[BLYP] CaLa2YIn8 [R3m] (remark: doubtful: it includes the strain energy of another functional's geometry): energy of formation = -0.28 eV per atom
[r2SCAN+SOC] InZr3C [Pm-3m]: energy of formation = -0.68 eV per atom
[PBEsol] Ni3PdCo2 [C2/m]: energy of formation = 0.05 eV per atom
[PET-OMAD-S (machine-learned potential)] AlPtLa [Pnma]: energy of formation = -1.08 eV per atom
[LDA] MnTiS4 [P2/m] (remark: doubtful: it includes the strain energy of another functional's geometry): energy of formation = -0.96 eV per atom
[PET-OMat-S (machine-learned potential)] ordered Si0.5Sn0.5 [I213]: energy of formation = 0.33 eV per atom
[BEEF-vdW] GeCr2VS6 [R3] (remark: doubtful: it includes the strain energy of another functional's geometry): energy of formation = -0.63 eV per atom
[PBEsol] GaCu4Pd7 [P-3m1]: energy of formation = -0.21 eV per atom
[PET-OMAD-S+D3(BJ) (machine-learned potential)] bismuthinite (Bi2S3): energy of formation = -0.55 eV per atom [lab value: formation enthalpy -143 kJ/mol]
[HSE06] ordered Ag2Te0.5Se1.5S [Cm] (remark: doubtful: it includes the strain energy of another functional's geometry): energy of formation = 0.01 eV per atom
[HSE06] Ir3FeRu [C2/m] (remark: doubtful: it includes the strain energy of another functional's geometry): energy of formation = -0.04 eV per atom
[r2SCAN] IrRh4 [R-3m]: energy of formation = -0.01 eV per atom
[PBEsol] Mn2TaSi [Fm-3m]: energy of formation = -0.48 eV per atom
[PBEsol] Al6MnSi2 [P-62m]: energy of formation = -0.08 eV per atom
[LDA] Al5Cu5Co2 [P3m1] (remark: doubtful: it includes the strain energy of another functional's geometry): energy of formation = -0.09 eV per atom
[r2SCAN] Hg2AgBSe4 [I-4]: energy of formation = -0.18 eV per atom